* PtCaCN [P4/nmm]: GGA-PBEsol (remark: without LO-TO splitting) highest zone-center phonon 1439 cm⁻¹
* AgBS2 [I-42d], ε_biax = -1% in the (001) plane: GGA-PBEsol energy relative to the unstrained cell 1.186 meV/atom, mean in-plane stress, positive in tension -1.174 GPa
* GaScN2 [P3m1], -4.5% strain applied along the [1-100] axis: DD-r2SCANH calculated smallest direct gap 3.618 eV
* Ga2Cu4Y [I4/mmm]: DFT-LDA (remark: doubtful: it includes the strain energy of another functional's geometry) formation energy -0.29 eV per atom
* ZnAuCuGeS4 [I-4]: PBEsol+U (remark: doubtful: it includes the strain energy of another functional's geometry) energy of mixing from Cu2ZnGeS4 and Au2ZnGeS4 in the I-4 structure 6.236 meV/atom
* Sn3TiS4Se4 [P3m1]: rVV10 volume 24.6 Å³ per atom
* ZnRhHf4 [P4/mmm]: r2SCAN+rVV10 density of states within about 0.4 eV of the Fermi level 0.588 states/eV per atom
* VMo [Cmmm]: r²SCAN phonon-limited resistivity at 300 K 8.0 μΩ cm
* HfSnO4 [P21/c]: GGA-PBEsol elastic Debye temperature 492.1 K
* CuAg2AsTe4 [I-4]: GGA-PBEsol (remark: without LO-TO splitting) highest zone-center phonon 191 cm⁻¹
* In2Rb2SiGe3O12 [P1]: HSE calculated smallest direct gap 4.434 eV
* TiB [Cmcm]: HSEsol+SOC volume 10.3 Å³ per atom; vs experiment: TiB (Pnma): volume 10.67 Å³/atom (diffraction)